Calculated properties

formula  symmetry  system  method  remark  result  experiment
MgCdCl4  #12  antimony replacing cadmium, 1 in 6  HSE06@PBE  -  calculated widest gap near the Fermi level 2.536 eV; calculated gap between filled and empty levels 1.741 eV; net spin moment of the cell 1 μB; largest spin moment on one atom 0.338 μB  -
Sr2SnS4  Ama2  -  HSE06@PBE  -  calculated widest gap near the Fermi level 3.585 eV; calculated gap between filled and empty levels 3.585 eV  -
InAlAsP  P3m1  -  DFT (PBE)  -  calculated widest gap near the Fermi level 1.049 eV; calculated gap between filled and empty levels 1.049 eV  -
ReNCl4  I4  -  DFT-LDA  -  calculated widest gap near the Fermi level 1.324 eV; calculated gap between filled and empty levels 0.859 eV  -
rutile GeO2  P42/mnm  -  HSE06@PBE  -  calculated widest gap near the Fermi level 3.484 eV; calculated gap between filled and empty levels 3.484 eV  band gap = 4.68 eV (rutile, 10 K, optical absorption)
K$_{3}$Na$_{3}$B$_{2}$S$_{6}$  P-1  B$_{\mathrm{S}}^{×}$ (site 1 of 3), 28-atom supercell  HSE06 hybrid DFT  doubtful  calculated widest gap near the Fermi level 1.653 eV  -
zinc-blende AlP  F-43m  neutral Al-on-P antisite, 32-atom cell  HSE03  -  calculated widest gap near the Fermi level 0.435 eV; calculated gap between filled and empty levels 0.000 eV; largest spin moment on one atom 0.186 μB  undoped AlP (F-43m): band gap = 2.5 eV
MgZnO$_{2}$  R-3m  N$_{\mathrm{O}}$, biaxially strained by -3% in the (0001) plane ({111} in cubic notation), substituted fraction 1/14  HSEsol  -  calculated widest gap near the Fermi level 2.847 eV; calculated gap between filled and empty levels 1.078 eV; net spin moment of the cell 1 μB; largest spin moment on one atom 0.458 μB  Mg0.5Zn0.5O (alloy): band gap = 4.5 eV (film)
SbAlSe$_{3}$  P3m1  Ti$_{\mathrm{Sb}}$, doped with 25% titanium  HSEsol  doubtful  calculated widest gap near the Fermi level 1.240 eV; net spin moment of the cell 1 μB; largest spin moment on one atom 0.871 μB  -
AlAs  -  -  r²SCAN0  -  calculated widest gap near the Fermi level 3.150 eV; calculated gap between filled and empty levels 3.150 eV  band gap = 2.16 eV
Ti$_{2}$Pt$_{2}$SiGe  P-4m2  V$_{\mathrm{Pt}}^{×}$ (next to 4 Ge and 4 Ti), 24-atom supercell  HSE06 hybrid DFT  -  calculated widest gap near the Fermi level 0.310 eV; calculated gap between filled and empty levels 0.310 eV  -
HfSnS$_{4}$  P-3m1  As$_{\mathrm{S}}$ (next to 3 Hf), 1 in every 16 substituted  PBE0  -  calculated widest gap near the Fermi level 0.869 eV; calculated gap between filled and empty levels 0.000 eV  -